Compound & Symmetry & System & observed & Theory & Result \\
\hline
B2 NiMn & - & +4.5% uniaxial strain along [111], other dimensions held & - & PBEsol & softest optical mode frequency at q = 0 (negative if unstable) 214.8 cm^-1 \\
MgTe & F-43m & +1% uniaxial strain along [110] & unstrained MgTe (F-43m): band gap = 3.5 eV (quoted in the Experimental column of Table 1) & TASK & calculated minimum direct band gap 4.751 eV \\
GaAlN2 & No. 25 & - & - & r2SCAN-L & volume 10.9 Å^3/atom \\
LuNbGe4 & No. 38 & - & - & rev-vdW-DF2 & N(E) within ~0.2 eV of EF 0.282 states/eV per atom \\
Mg4AsPN6 & No. 8 & - & - & PET-OMat-S+D3(BJ) (machine-learned potential) & Debye temperature from elastic constants 689.0 K \\
CsErS2 & R-3m & +2.4% biaxial strain in the (0001) plane & - & r2SCAN0 & magnetic moment 0.75 μB per atom \\
Ti3Ru2PtFe3Al3 & Imm2 & - & - & PBEsol & N(E) within ~0.4 eV of EF 0.755 states/eV per atom; polycrystalline shear modulus in the Voigt-Reuss-Hill approximation 111.0 GPa; E_Hill 284.3 GPa; maximum zone-centre phonon frequency ω_max of the modelled cell 370.4 cm^-1; mixing enthalpy with respect to F-43m TiRuFeAl and F-43m TiPtFeAl -55.56 meV per atom; VRH Poisson's ratio 0.280 \\
FeRuPt2 & No. 123 & - & - & BEEF-vdW & N(E) within ~0.4 eV of EF 1.118 states/eV per atom; spin polarization ratio near the Fermi energy 3.71 %; largest atomic spin magnetic moment 3.067 Bohr magnetons; mixing enthalpy with respect to P4/mmm FePt and P4/mmm RuPt 30.53 meV per atom \\